Computed values

At the SevenNet-0 (machine-learned potential) level, orthorhombic PbZnF4 (Cmmm, No. 65) shows a formation energy of -2.26 eV/atom.

According to rev-vdW-DF2, monoclinic In3AlB2N6 (Cm, No. 8) (on the lattice of Ga3AlB2N6) has a mean distance to the nearest neighbour of 1.756 Å and a mean distance from the In site to its first shell of neighbours of 2.168 Å.

At the DFT-LDA level, monoclinic SnCuO2 (Cm, No. 8) shows a volume of 13.7 Å³/atom.

At the DFT (PBE) level, tetragonal LaIn2Sn (P4/mmm, No. 123) (+1.5% biaxial strain in the (110) plane) shows a strain normal to the (110) plane of -1.005 %.

According to PET-OMat-S (machine-learned potential), monoclinic Ag5CuSn2 (Pm, No. 6) (+3.38% shear strain between [001] and [010]) has an energy relative to the unstrained cell of 1.127 meV/atom and a shear stress of 0.592 GPa.

According to PET-OMAD-S (machine-learned potential), monoclinic Ni8GeSi3 (Pm, No. 6) (-2.4% uniaxial strain along [001]) has a volume of 10.8 Å³/atom.

At the DFT (PBE) level, K2AuInI6 (P4/mmm) shows a volume of 42.2 Å³/atom.

According to DFT (PBEsol), YScAl2O6 (R3) has a mean electron effective mass of 0.70 m_e.

At the DFT (PBE) level, LaSi2 (P6/mmm) (remark: doubtful: differences from other cells or methods may come from unequal k-meshes, smearings or other settings; without LO-TO splitting) shows a highest zone-center phonon frequency of 374 cm-1.

At the rev-vdW-DF2 level, trigonal NbTa2ReSe8 (P3m1, No. 156) shows a density of states within about 0.4 eV of the Fermi level of 0.678 states/eV per atom.

According to DFT (PBEsol), rutile-type iridium oxide has a lowest optical phonon at the zone centre (negative if imaginary) of 177.3 cm⁻¹.

According to DFT (PBEsol), tetragonal ZnLiAl (P4mm, No. 99) (on the lattice of ZnGaAl) has a mean distance to the nearest neighbour of 2.732 Å and a mean distance from the Li site to its 9 nearest neighbours of 2.758 Å.

According to CHGNet 0.3.0 (machine-learned potential), orthorhombic RuCoPtSi6 (Imm2, No. 44) (-0.5% biaxial strain in the (100) plane) (remark: doubtful: it relaxed to a cell whose proportions differ from the given one's by over 8%) has a volume of 14.4 Å³/atom.

According to DFT (PBE), orthorhombic Ta2AsP (Imm2, No. 44) (+4.5% uniaxial strain along [010]) has a volume of 17.0 Å³/atom.

At the DFT (PBEsol) level, a 2D sheet of HfVS2Se2 shows a density of states within about 0.2 eV of the Fermi level of 0.449 states/eV per atom, a spin polarisation near the Fermi level of 74.51 % and a largest spin moment on one atom of 1.084 μB.

At the PET-OMAD-S (machine-learned potential) level, rhombohedral Sc6GaN7 (R-3m, No. 166) (remark: without LO-TO splitting) shows a highest zone-center phonon frequency of 657 cm-1.

At the DFT (PBE) level, tetragonal In2GaAsN4 (I-4, No. 82) (remark: doubtful: it includes the strain energy of another functional's geometry) shows a formation energy of 0.18 eV/atom.

According to PET-OMAD-S (machine-learned potential), Al2AsSb (R3m) (+1% biaxial strain in the (11-20) plane) has an energy relative to the unstrained cell of 1.976 meV/atom and a mean in-plane stress, positive in tension of 1.188 GPa.

According to DFT (PBEsol), hexagonal Ir2Si (P63/mmc, No. 194) (on the lattice of Ni2Si) has a density of states within about 0.2 eV of the Fermi level of 0.349 states/eV per atom.

According to DFT (PBEsol), tetragonal SnGeP2 (I-42d, No. 122) has a lattice constant a of 6.603 Å, a lattice constant c of 7.904 Å, a density of 4.882 g/cm³ and a mean distance to the nearest neighbour of 2.450 Å.

At the DFT (PBEsol) level, trigonal Ta2NbN3 (P3, No. 143) (-0.8% uniaxial strain along [11-20]) shows a volume of 11.2 Å³/atom.

At the DFT (PBEsol) level, orthorhombic Fe4SnGe7 (Amm2, No. 38) (-1% biaxial strain in the (100) plane) shows a volume of 14.1 Å³/atom.

At the HSE06 hybrid DFT level, a sheet of InBr shows an ionization energy of 5.47 eV.

At the PBE+U level, rhombohedral HfZnO3 (R32, No. 155) (+0.75% uniaxial strain along [0001]) shows a mean electron effective mass of 0.37 m_e.

According to DFT (PBE), orthorhombic BaNiOSe (Cmcm, No. 63) (-1% uniaxial strain along [100]) has a volume of 20.4 Å³/atom.

When MnBi (low-temperature phase (LTP), P63/mmc) at ambient pressure is measured, the ordered moment is 3.8 μB (for Mn, low temperature, approximate, neutron scattering). According to revTPSS, MnBi (P63/mmc) (at 3 GPa) has a density of states within about 0.2 eV of the Fermi level of 0.437 states/eV per atom, a mean Fermi velocity of 6.157 10⁵ m/s, a spin polarisation near the Fermi level of 9.68 % and a largest spin moment on one atom of 3.408 μB.

According to DFT (PBE), monoclinic Ti3CuAl2 (P2/m, No. 10) has a volume of 15.6 Å³/atom.

In experiments on unstrained SiO2 (P63/mmc), the volume is 15.23 Å³/atom (diffraction). According to Vashishta (force field), β-tridymite silica (+2% biaxial strain in the (0001) plane) has a volume of 17.7 Å³/atom.

Experiment gives Zn3P2 (P42/nmc) a band gap of 1.5 eV. According to r2SCAN meta-GGA, cubic zinc phosphide (Zn3P2) (Ia-3, No. 206) has a calculated smallest direct gap of 0.629 eV.

According to DFT (PBE), rhombohedral FeNi2TeO6 (R3, No. 146) (remark: not the ground state) has a formation energy of -0.87 eV/atom.

At the DFT (PBEsol) level, monoclinic cobalt monogermanide (C2/m, No. 12) shows a density of states within about 0.2 eV of the Fermi level of 0.564 states/eV per atom.

According to PET-OMat-S (machine-learned potential), hexagonal Sr2Ag5Zn5 (P6mm, No. 183) (+1% biaxial strain in the (0001) plane) has a volume of 21.1 Å³/atom.